Computed values

PtGe2 in P6/mmm
functional: PBEsol
formation energy per atom: 0.2 eV atom⁻¹

wurtzite MgO in P63mc
functional: r2SCAN
remark: doubtful: it includes the strain energy of another functional's geometry
formation energy per atom: -2.9 eV atom⁻¹
lab value: MgO (Fm-3m): formation enthalpy -601.7 kJ/mol (298 K, Kubaschewski thermochemical tables)

Cd3S2Se in P3m1
functional: LDA
formation energy per atom: -0.6 eV atom⁻¹

Ag3Cu3AlSn in Pm
functional: PBE+D3(BJ)
remark: doubtful: it includes the strain energy of another functional's geometry
formation energy per atom: 0.0 eV atom⁻¹

HfZr2N3 in P2_1/m
functional: WC
formation energy per atom: -2.2 eV atom⁻¹

SnGe10Si in Pm
functional: PBE
remark: doubtful: it includes the strain energy of another functional's geometry
formation energy per atom: 0.0 eV atom⁻¹

Al6N5P in Cm
functional: PBEsol+D3
formation energy per atom: -1.4 eV atom⁻¹

HfZr2SiO8 in Cm
functional: WC
formation energy per atom: -3.3 eV atom⁻¹

KLiTaNbO6 in R3
functional: LDA
remark: doubtful: it includes the strain energy of another functional's geometry
formation energy per atom: -3.0 eV atom⁻¹

MgBe4SSe4 in Imm2
functional: PBEsol
formation energy per atom: -0.9 eV atom⁻¹

Ba3Fe2O5S in P4/mmm
functional: PBEsol
formation energy per atom: -2.0 eV atom⁻¹

MgCu2ZnO4 in Pm
functional: PBEsol
formation energy per atom: -1.2 eV atom⁻¹